Computed values

1. ilmenite-type ZnGeO3 (R-3): MACE-MPA-0 (machine-learned potential) volume 10.3 Å³ per atom
2. Zr$_3$S$_2$Se$_2$Te$_2$ (P3m1), ordered P3m1 structure with 26% unlike-atom pairs: r2SCAN+D3(BJ) volume 27.0 Å³ per atom
3. Sr$_3$In$_2$O$_6$ (I4/mmm): hybrid DFT (HSE06) volume 15.8 Å³ per atom
4. Y$_3$N$_2$ (R$\bar{3}$m): vdW-DF3-opt1 volume 18.1 Å³ per atom
5. C$_2$H$_6$Br$_5$SeTa (Cmc2$_1$), at 1 gigapascals: vdW-DF-cx volume 17.8 Å³ per atom
6. AuAgCl$_6$ (P312): DFT-PBEsol volume 22.7 Å³ per atom
7. hcp tantalum: spline MEAM (force field) volume 19.4 Å³ per atom [expt.: Ta (P-421m): volume = 18.44 Å³/atom (295 K, diffraction)]
8. ZrTiN$_2$ (C2/m): PET-OMat-S (machine-learned potential) volume 11.0 Å³ per atom